PBEsol predicts that tetragonal BiMnLi (P4/nmm, No. 129) (remark: not the ground state) has a density ρ of 6.543 g/cm3, a mean nearest-neighbor separation of 2.806 angstrom, a unit cell dimension a of 4.516 angstrom, a c of 6.742 angstrom and a ⟨d⟩ from the Bi site to its 8 NNs of 2.818 angstrom.
PBEsol predicts that monoclinic Zn2Ca3SrN2As2 (Pm, No. 6) has an optical absorption threshold at 10 per micron of 2.043 eV, an optical reflectance for 589 nm light of 39.85 %, a RI at 589 nm of 4.312, an optical extinction coefficient at a wavelength of 589 nm of 0.677, a RI at 193 nm of 1.463 and an optical extinction coefficient at a wavelength of 193 nm of 1.812.
PET-OMat-S (machine-learned potential) gives monoclinic Al6Nb (C2/m, No. 12) (uniaxial strain ε = +0.8% along [001]) a volume per atom of 16.8 Å³ per atom.
r2SCAN+rVV10 predicts that HfRuI6 (P-31m) has an electron band mass of 1.03 m_0.
PET-MAD-S 1.6 (machine-learned potential) gives FrLiHgSe2 (I-4m2) a shear modulus (VRH average) of 14.74 GPa, a Young's modulus (Voigt–Reuss–Hill average) of 36.88 GPa, a C11 of 49.02 GPa, a C12 of 8.77 GPa, a C13 of 15.07 GPa and a C33 of 46.85 GPa.
PBEsol predicts that tetragonal CuPtCo5 (I4mm, No. 107) (+2.25% [110]/[001] shear strain) has a mean nearest-neighbor separation of 2.432 angstrom, a shortest Pt nearest-neighbour distance of 2.575 angstrom and a largest Pt–ligand distance in the first coordination shell of 2.684 angstrom.
HSE06 gives rhombohedral Mo2PbAg2O8 (R-3m, No. 166) a calculated band gap of 3.84 eV.
LDA gives C28H24N2O4S4 (P-1) (remark: doubtful: it includes the strain energy of another functional's geometry) a formation energy from the elements of -0.19 eV/atom.
EAM (force field) predicts that hexagonal Pd3Mo (P63/mmc, No. 194) (remark: without LO-TO splitting) has a maximum zone-center phonon frequency (no LO-TO splitting) of 195 cm⁻¹.
HSE06 predicts that orthorhombic CdPb3Se4 (Amm2, No. 38) (external pressure of 1 GPa) has an optical absorption threshold at 10 per micron of 1.904 eV, an optical reflectance for 589 nm light of 46.69 %, a RI at 589 nm of 5.113, a RI at 193 nm of 1.142 and an optical extinction coefficient at a wavelength of 193 nm of 1.952.
PBEsol predicts that orthorhombic GaZn2Sc (Cmcm, No. 63) has an electronic density of states near the Fermi level (within about 0.2 eV) of 0.334 states/eV per atom.
SCAN predicts that cubic tantalum arsenide (TaAs) (Fm-3m, No. 225) has an electronic density of states near the Fermi level (within about 0.2 eV) of 0.755 states/eV per atom and an average vF of 6.522 10⁵ m/s.
r2SCAN predicts that triclinic GaIn2Zn2Ge (P1, No. 1) ((001) in-plane biaxial strain of +0.8%) has a volume per atom of 20.1 Å³ per atom.
PBEsol0 gives Ag3PSe4 (Pmn21) (+1.6% biaxial strain in the (100) plane) a calculated direct gap Eg,dir of 2.056 eV.
PBEsol gives Y4Si5Ge (C2/m) a volume per atom of 19.6 Å³ per atom.
HSE03 gives tetragonal Ru8Mo (I4/mmm, No. 139) a calculated band gap of 0.00 eV.
rMS-RPBEl gives cubic iron (Fe) (Fm-3m, No. 225) (uniaxial strain ε = +0.5% along [111]) an electronic density of states near the Fermi level (within about 0.2 eV) of 0.939 states/eV per atom, an average vF of 3.984 10⁵ m/s and a spin polarization near the Fermi level of -66.96 %.
MACE-MPA-0 (machine-learned potential) predicts that TiSi (Cmmm) (+1.5% uniaxial strain along [001], other dimensions held) (remark: without LO-TO splitting) has a maximum zone-center phonon frequency (no LO-TO splitting) of 353 cm⁻¹.
SCC-DFTB+LJ (tight binding) gives monoclinic C20H14S2 (P21/c, No. 14) (external pressure of 2 GPa) (remark: doubtful) an electron band mass of 7.20 m_0.
r2SCAN gives Au2InGa2 (P63/mmc) (+3% uniaxial strain along [0001], other dimensions held) a mean nearest-neighbor separation of 2.688 angstrom, a shortest Au nearest-neighbour distance of 2.642 angstrom and a largest Au–ligand distance in the first coordination shell of 3.039 angstrom.
HSE06 gives Cu2CdSiS4 (I-42m) a calculated band gap of 2.33 eV. In experiments on Cu2CdSiS4 (Pmn21), the optical gap is 2.52 eV (at an unstated temperature, by diffuse reflectance spectroscopy).
LDA predicts that triclinic As2SO2 (P1, No. 1) (ordered, space group P1, 67% unlike pairs) has a volume per atom of 18.2 Å³ per atom.
r2SCAN predicts that Nb3CrAl2B2 (P3m1) (on the lattice of Nb3CrAl2C2) has a calculated band gap of 0.00 eV.
HSE06 predicts that orthorhombic ScMgNO (Pbcm, No. 57) (external pressure of 6 GPa) has a calculated direct gap Eg,dir of 2.754 eV.
HSE06 predicts that IrCoRhAl4 (Amm2) (-2% biaxial strain in the (001) plane) has an electronic density of states near the Fermi level (within about 0.2 eV) of 0.260 states/eV per atom, an E_strain of 13.70 meV/atom and an average in-plane stress (σxx + σyy)/2 (tensile > 0) of -8.271 GPa.
PBEsol predicts that monoclinic InScY6N8 (P2/m, No. 10) ((100) in-plane biaxial strain of -0.5%) has a volume per atom of 13.6 Å³ per atom.
mBEEF gives VW3Se6Te2 (P-6m2) (remark: doubtful: the average over energy may be far from the value at the Fermi level itself, and can even change the other way) an electronic density of states near the Fermi level (within about 0.4 eV) of 0.118 states/eV per atom.
r2SCAN+D3(BJ) gives H2TeNF5 (P21) a volume per atom of 11.6 Å³ per atom. When it is measured, the volume is 12.69 Å³/atom (160 K, diffraction).
PET-OMat-S (machine-learned potential) predicts that tetragonal Au4Ni3 (I4/mmm, No. 139) has a shear modulus (VRH average) of 29.32 GPa, a Young's modulus (Voigt–Reuss–Hill average) of 82.70 GPa, a C11 of 173.4 GPa, a C12 of 139.3 GPa, a C13 of 148.9 GPa and a C33 of 162.5 GPa.
MEAM (force field) gives orthorhombic Ni3Fe8Mn (Pmmm, No. 47) (external pressure of 10 GPa) a volume per atom of 11.1 Å³ per atom.
PBEsol predicts that orthorhombic MnCrAs2 (Pmn21, No. 31) ((100) in-plane biaxial strain of +0.5%) has a unit cell dimension a of 3.226 angstrom, a b lattice parameter of 5.590 angstrom, a c of 6.141 angstrom, a density ρ of 7.700 g/cm3, a mean nearest-neighbor separation of 2.364 angstrom and a shortest Cr nearest-neighbour distance of 2.363 angstrom.
PBEsol predicts that trigonal Zn2MgO3 (P3m1, No. 156) (remark: doubtful) has a mean high-frequency relative permittivity of 4.325 and a directionally averaged long-wavelength refractive index of 2.080.